At the SevenNet-l3i5 (machine-learned potential) level, orthorhombic InTlKF7 in Imma (Imm2 ordering, 0% unlike pairs) shows an E_form of -2.37 eV per atom.
According to PET-OMAD-S (machine-learned potential), tetragonal CaAl2S4 (calcium thioaluminate) in I422 (+1.6% [100] uniaxial strain) has a V/N of 21.3 Å^3/atom.
At the MVS level, tetragonal SnPtRhSc in I-4m2 (under biaxial strain of +4.5% in the (110) plane, other dimensions fixed) shows a mean density of states in a window of roughly ±0.2 eV centred on EF of 0.478 states/eV per atom and a ⟨vF⟩ of 2.653 10⁵ m/s.
According to DFT (r2SCAN), tetragonal ordered In0.4Ga0.2Al0.4N in I-4m2 has a V/N of 12.5 Å^3/atom.
At the MACE-MPA-0 (machine-learned potential) level, InSb in P42/mnm shows a V/N of 38.4 Å^3/atom. Experiment gives InSb (F-43m) a volume of 34.12 Å³/atom (diffraction).
According to DFT (r2SCAN), Nb2MoPt in P4/mmm has a mean density of states in a window of roughly ±0.2 eV centred on EF of 0.870 states/eV per atom and a ⟨vF⟩ of 4.100 10⁵ m/s.
At the SOGGA11 level, orthorhombic ordered Ga0.5Al0.5Bi in Pmm2 (remark: doubtful: it includes the strain energy of another functional's geometry) shows an E_form of 0.06 eV per atom.
According to MS1, trigonal Al5InAs3Sb3 in P3m1 has a computed Eg (direct) of 0.834 eV.
At the DFT (PBEsol) level, orthorhombic Al5Cu6Nb in Cmmm (remark: doubtful: it relaxed to a cell whose proportions differ from the given one's by over 8%) shows a softest optical mode frequency at q = 0 (negative if unstable) of 40.33 cm⁻¹.
At the r2SCAN-L level, trigonal WNbS3Se in P3m1 shows a mean density of states in a window of roughly ±0.4 eV centred on EF of 0.385 states/eV per atom.
At the r2SCAN+rVV10 level, tetragonal InSrN in P4/nmm shows a V/N of 20.6 Å^3/atom.
According to PET-OMAD-S (machine-learned potential), MgTlAlTe4 in I-4 has an E_form of -0.39 eV per atom.
At the DFT (PBEsol) level, hexagonal PbZnCe in P63/mmc shows an E_form of -0.26 eV per atom.
According to MACE-MPA-0 (machine-learned potential), hexagonal AlMn6Ge in P-6m2 (remark: not the ground state) has a C44 of 42.73 GPa, a ν_VRH of 0.281, a longitudinal wave velocity of the polycrystalline aggregate of 4.747 km s⁻¹, a transverse acoustic velocity vT in polycrystalline form of 2.621 km s⁻¹ and a Debye temperature from elastic constants of 380.0 K.
According to r2SCAN+SOC, cubic FeBa4 in Pm-3m has a mean density of states in a window of roughly ±0.2 eV centred on EF of 0.725 states/eV per atom, a largest on-site spin moment of 2.920 μB and a largest absolute orbital contribution to an atom's magnetic moment of 0.033 μB.
At the DFT (PBEsol) level, Zn4SSe2Te in Pmm2 (at 1 GPa) shows a d_max from Se to its first coordination shell of 2.448 Å and a ΔV/V of -1.514 %.